TeS7Cl2 (Pnma): calculated and measured properties

Volume: calculated: r²SCAN+rVV10 26.31 Å³/atom | lab: 26.49 Å³/atom (diffraction)